AFQMC on cohesion (with the RPA's size correction) gives B₂Ca₂MgO₆ in C2/m an atomisation energy per atom calculated with AFQMC of 6.17 eV atom⁻¹ and a correlation fraction of the cohesive energy (E_coh^corr/E_coh) of 28 %. derived from the RPA on the spins' coupling (on r2SCAN+U's orbitals) gives Sr2Cu2VF12 in P-1 an E_FM − E_AFM for the lowest antiparallel configuration (RPA) of 6 meV per magnetic atom. DFT-PBEsol gives TiCoBi intermetallic in F4̄3m a computed E_g^dir of 1.63 eV and a computed E_gap with SO coupling of 0.92 eV. DFT-r2SCAN gives LiCaSb in Pnma an incompressibility of 38 GPa. DFT-r2SCAN predicts that the (112̄2) surface plane of strontium platinum boride (SrPt₂B) in P6₂22 has a workfunction of 3.31 eV. PBEsol+DMFT at 600 K gives cobalt gallium oxide (CoGa₂O₄) in P4₁22 (double counting: following, bands: pbesol, kelvin: 600) a magnetic-ion character at the poorer band edge in DMFT, set to 0 if gapless or if a wide band determines the gap of 0.00 %. r2SCAN+rVV10 gives a (001)-oriented C₂₀H₄B₂F₁₀ surface in P1̄ a surface energy per unit area of 0.10 J m⁻². r2SCAN+rVV10 gives lead gallium bromide (PbGa₂Br₄) in Cmmm a magnetic moment of 0.00 μB/atom. r2SCAN+rVV10 gives potassium lithium selenide (KLiSe) in P4/nmm a density of 2.89 g/cm^3, a ΔE vs. competing phases of -59 meV per atom and a crystal binding energy relative to isolated atoms of 3.16 eV atom⁻¹. DFT-r2SCAN gives the (11-1) surface of SrNb2O6 in C2/c a surface energy per unit area of 0.70 J m⁻². r2SCAN+U predicts that NiGaO3 in P-1 has a shear modulus of 97 GPa and an elastic modulus (E) of 252 GPa. DFT-r2SCAN gives BiFNb₂O₆ in Imma a density of 5.91 g/cm^3 and a crystal binding energy relative to isolated atoms of 5.82 eV atom⁻¹. the RPA on formation and cohesion (on r2SCAN's orbitals) gives altaite (PbTe) a RPA cohesive energy of 3.07 eV atom⁻¹ and a formation energy E_f at the RPA level of -0.462 eV atom⁻¹. Experimentally, PbTe (Fm-3m) has a cohesive energy of 465 kJ/mol, or 2.41 eV per atom (heats of formation) and a formation enthalpy of -0.366 eV per atom (at 298 K). DFT-r2SCAN predicts that the (211) surface plane of iron cobalt boride (FeCoB) in Ima2 has a surface energy per unit area of 2.71 J m⁻². DFT-r2SCAN predicts that Sc2NiS in Cmcm has an atomic volume of 17.2 Å³/atom. DFT-r2SCAN predicts that Pd₇Ga intermetallic in Fm3̄m has a magnetic moment of 0.00 μB/atom. DFT-r2SCAN predicts that Pt₅In₂Al intermetallic in Pbam has an incompressibility of 188 GPa. DFT-r2SCAN predicts that HfTiSb in Pnma has a magnetic moment of 0.00 μB/atom. DFT-r2SCAN gives a (201̄)-oriented AsP₃Sn₂Zn₂ surface in C2 (remark: may be polar) a surface energy per unit area of 0.94 J m⁻². the RPA on formation and cohesion (on r2SCAN's orbitals) gives CeFeCo intermetallic in Imma (remark: from ferromagnetic hcp Co) a formation energy E_f at the RPA level of -0.09 eV atom⁻¹. DFT-r2SCAN predicts that Ag₂CuPS₄ in I4̄ has an E_f of -0.29 eV atom⁻¹. DFT-r2SCAN gives TiAu2 in I4/mmm an atomic volume of 16.9 Å³/atom. Measurements on it find a volume of 16.74 Å³/atom (diffraction). DFT-r2SCAN predicts that SnMo6Se8 in R-3 has an E_f of -0.57 eV atom⁻¹. r2SCAN+rVV10 gives As₄Mg₂SiSn in I4̄ a magnetic moment of 0.00 μB/atom. DFT-r2SCAN gives a (100)-oriented LaPS surface in Pnma a surface energy per unit area of 0.68 J m⁻². DFT-r2SCAN predicts that HfMn intermetallic in Fd3̄m has a computed band gap of 0.00 eV. DFT-r2SCAN gives Heusler NiRh₂Sn an atomic volume of 14.5 Å³/atom. Measurements on it find a volume of 14.44 Å³/atom (diffraction). DFT-r2SCAN predicts that FeCd intermetallic in P6/mmm has an atomic volume of 18.3 Å³/atom. r2SCAN+rVV10 gives a (0001)-oriented CsO₈P₂Ta surface in P3̄ a VBM depth below vacuum of 6.00 eV. DFT-r2SCAN predicts that ScWTc₂ intermetallic in Fm3̄m has an E_f of -0.24 eV atom⁻¹. DFT-PBEsol predicts that the (10-10) surface of Ti3GeN2 in P63/mmc has a workfunction of 3.40 eV. DFT-r2SCAN gives Sr₂AuIn₅ intermetallic in Cmcm a density of 6.97 g/cm^3, a ΔE vs. competing phases of 57 meV per atom, a crystal binding energy relative to isolated atoms of 2.90 eV atom⁻¹ and a total DOS at the Fermi energy of 0.37 per eV per atom.